[PET-OMat-S (machine-learned potential)] tetragonal AlB2P2As (I-4m2, tetragonal) (remark: without LO-TO splitting): top optical phonon = 680 cm-1
[vdW-DF-C09] hexagonal perovskite barium nickel trioxide, +0.75% biaxial strain in the (10-10) plane: volume = 13.0 Å³/atom; vs experimental value: unstrained BaNiO3 (P63/mmc): volume 13.20 Å³/atom (diffraction)
[DFT-LDA] Mg4Cu3AgSb4 (P-43m): volume = 19.5 Å³/atom
[r²SCAN] Zn7Se5Te2 (R3m) (remark: doubtful): lattice thermal conductivity along the c axis at 300 K = 9.463 W/(m K)